We ran r2SCAN+rVV10 on AuCs$_{6}$H$_{3}$F$_{2}$ [C2/m] and found that its ΔH$_{f}$ is -1.12 eV/atom.
We ran r2SCAN+rVV10 on Zr$_{4}$CTe$_{5}$ [C2/m] and found that its ΔH$_{f}$ is -0.99 eV/atom.
When Ru$_{2}$LiB$_{2}$ [P4/mbm] is calculated with r²SCAN, the ΔH$_{f}$ is -0.36 eV/atom.
We ran r²SCAN on Ba4CaHf3O12 [Im-3m] and found that its ΔH$_{f}$ is -3.25 eV/atom.
We ran r²SCAN on Nb$_{3}$CuSe$_{6}$ [P6$_{3}$/mcm] and found that its ΔH$_{f}$ is -0.89 eV/atom.
We ran r²SCAN on NbVCo6 [R3m] and found that its ΔH$_{f}$ is -0.02 eV/atom.
When ordered Ba$_{0.5}$Sr$_{0.5}$PbI$_{4}$ [P2/m] is calculated with r2SCAN+rVV10, the ΔH$_{f}$ is -1.31 eV/atom.
We ran r²SCAN on ThK$_{2}$Ge$_{2}$O$_{6}$ [C2/m] and found that its ΔH$_{f}$ is -2.43 eV/atom.
When Rh$_{3}$Mn$_{2}$V [Pmmm] is calculated with r²SCAN, the ΔH$_{f}$ is -0.45 eV/atom.
When Pu$_{2}$HBr$_{3}$ [C2/m] is calculated with r2SCAN+U, the ΔH$_{f}$ is -1.52 eV/atom.
We ran r2SCAN+rVV10 on K6AuBr5 [C2/m] and found that its ΔH$_{f}$ is -1.67 eV/atom.
We ran r²SCAN on Au$_{4}$MgY$_{2}$Si$_{3}$ [P$\bar{4}$m2] and found that its ΔH$_{f}$ is -0.66 eV/atom.
When ReRb$_{2}$H$_{9}$ [P$\bar{6}$2m] is calculated with r²SCAN, the ΔH$_{f}$ is -0.32 eV/atom.
We ran r²SCAN on AlZn$_{5}$La$_{6}$ [Cmmm] and found that its ΔH$_{f}$ is -0.34 eV/atom.
We ran r2SCAN+U on Cr$_{2}$LaSr$_{3}$O$_{8}$ [Amm2] and found that its ΔH$_{f}$ is -2.99 eV/atom.
When AlAu$_{4}$Y$_{2}$Ca [R$\bar{3}$m] is calculated with r²SCAN, the ΔH$_{f}$ is -0.80 eV/atom.
We ran r²SCAN on PdGeAs$_{4}$ [P2$_{1}$/c] and found that its ΔH$_{f}$ is -0.12 eV/atom.
We ran r²SCAN on Zn$_{3}$AuSr$_{2}$ [Fmmm] and found that its ΔH$_{f}$ is -0.43 eV/atom.
When La6P2Te3S [C2/m] is calculated with r2SCAN+rVV10, the ΔH$_{f}$ is -2.00 eV/atom.
When UPu₂S₅ (uranium plutonium sulfide) [No. 62] is calculated with r²SCAN, the ΔH$_{f}$ is -2.06 eV/atom.
We ran r²SCAN on In$_{2}$Pt$_{3}$Ge [Cmcm] and found that its ΔH$_{f}$ is -0.61 eV/atom.
We ran r2SCAN+U on MgCu$_{6}$OF$_{11}$ [P1] and found that its ΔH$_{f}$ is -1.95 eV/atom.
When CuSiF$_{6}$·4H$_{2}$O [P2$_{1}$/c] is calculated with r2SCAN+U+rVV10, the ΔH$_{f}$ is -1.85 eV/atom.
When SnRb$_{3}$Br$_{7}$ [Cm] is calculated with r2SCAN+rVV10, the ΔH$_{f}$ is -1.42 eV/atom.
We ran r²SCAN on NaAg(CN)2 [C2/c] and found that its ΔH$_{f}$ is -0.01 eV/atom.
When PuTlNaCl$_{6}$ [P$\bar{3}$1c] is calculated with r2SCAN+rVV10, the ΔH$_{f}$ is -1.94 eV/atom.
When NpZn$_{3}$Cs$_{2}$F$_{12}$ [R$\bar{3}$m] is calculated with r²SCAN, the ΔH$_{f}$ is -3.07 eV/atom.
We ran r2SCAN+rVV10 on InY$_{8}$Se$_{4}$ [I4/m] and found that its ΔH$_{f}$ is -1.29 eV/atom.
In the lab, Na3Sb (P63/mmc) shows a formation enthalpy of -200 kJ/mol, or -0.53 eV/atom (298 K, thermochemical tables). When cubic Na$_{3}$Sb [Fm$\bar{3}$m] is calculated with r2SCAN+rVV10, the ΔH$_{f}$ is -0.55 eV/atom.
When Al$_{2}$PdTa$_{3}$C [Fd$\bar{3}$m] is calculated with r²SCAN, the ΔH$_{f}$ is -0.70 eV/atom.
When PtGd$_{2}$ [Pnma] is calculated with r²SCAN, the ΔH$_{f}$ is -0.92 eV/atom.
When KCu3F6 [P1] is calculated with r²SCAN, the ΔH$_{f}$ is -1.93 eV/atom.